Computed values

| compound | space group | system | theory | result | measured |
|---|---|---|---|---|---|
| AsBa4Br5 (1 0 0) | Immm, #71 | thickness t = 9.7 Å | r²SCAN | E_vac − E_VBM 3.19 eV | - |
| half-Heusler AsLiZn | F-43m, #216 | - | rev-vdW-DF2 | calculated direct gap Eg,dir 0.506 eV | band gap = 1.51 eV |
| Cu2GeS3 | Imm2 | - | HSE06 | DOS within ~0.4 eV of EF 0.015 states/eV per atom | - |
| OZn | I4cm, #108 | - | PBEsol | V/N 13.2 Å³ per atom | OZn (P63mc): volume = 11.80 Å³/atom (diffraction) |